First-principles data

At the DFT (PBE) level, a neutral N interstitial in beta-Ge3N4 in P63/m (28-atom cell) shows a calculated largest energy gap near the Fermi level of 0.540 eV and a calculated occupied-unoccupied gap of 0.540 eV.
In experiments on undoped Al2Ru (Fddd), the band gap is 0.3 eV (polycrystal, 95% dense, Arrhenius fit of resistivity above 500 K). At the DFT (PBE) level, a neutral oxygen interstitial in TiSi2-type Al2Ru (24-atom cell) shows a calculated largest energy gap near the Fermi level of 0.369 eV and a calculated occupied-unoccupied gap of 0.369 eV.